DFT results

[MACE-MPA-0 (machine-learned potential)] tetragonal WSi2 (I4/mmm), -2% uniaxial strain along [100] (remark: without LO-TO splitting): top zone-centre optical mode = 412 cm^-1 [lab value: WSi2 (I4/mmm): highest zone-centre phonon = 450 cm⁻¹ (film, Raman scattering)]
[PBE] CdZnO2 (P3m1, #156), (0001)-plane biaxial strain: +1.5% (remark: without LO-TO splitting): top zone-centre optical mode = 496 cm^-1
[PBEsol] CdS (F-43m, #216), cell parameters taken from CdSe (remark: without LO-TO splitting): top zone-centre optical mode = 180 cm^-1 [lab value: CdS (F-43m): highest zone-centre phonon = 246 cm⁻¹ (film, 4.1 nm, 100 K, in situ resonant Raman)]
[Stillinger-Weber (force field)] WMoTe4, nanosheet (remark: without LO-TO splitting): top zone-centre optical mode = 315 cm^-1